{"formula": "monoclinic gallium telluride", "sg": "C2/m", "xc": "AM05", "remark": "it relaxed far from the starting structure; without LO-TO splitting", "highest Γ-point phonon frequency [1/cm]": 279, "measured": "highest zone-centre phonon 284 cm⁻¹ (Raman scattering)"}
{"formula": "fluorite-type lanthanum dihydride", "sg": "Fm-3m", "xc": "DFT-PBEsol", "E_f [eV per atom]": -0.7, "measured": "formation enthalpy -48.3 kcal/mol, or -0.698 eV/atom (298 K)"}
{"formula": "cubic Gd₂O₃ (gadolinium oxide)", "sg": "Ia-3", "xc": "rev-vdW-DF2", "length of lattice vector a [Å]": 10.801, "measured": "a = 10.812 Å (C-rare earth (bixbyite), not the stable form)"}
{"formula": "rhombohedral NaBO₂ (sodium metaborate)", "sg": "R-3c", "xc": "SCAN", "length of lattice vector a [Å]": 11.797, "lattice parameter c [Å]": 6.296, "measured": "a = 11.94, c = 6.49 Å"}